[HSE06 hybrid DFT] orthorhombic GeSO₄ [Pnma, No. 62]: calculated minimum direct band gap = 6.11 eV
[HSE06 hybrid DFT] rhombohedral ordered Cd₀.₅Zn₀.₅Se [R3m, No. 160]: calculated minimum direct band gap = 1.67 eV [experimental value: Cd0.5Zn0.5Se (alloy, F-43m): band gap 2.1 eV (experimental value quoted from Adachi's 2009 compilation)]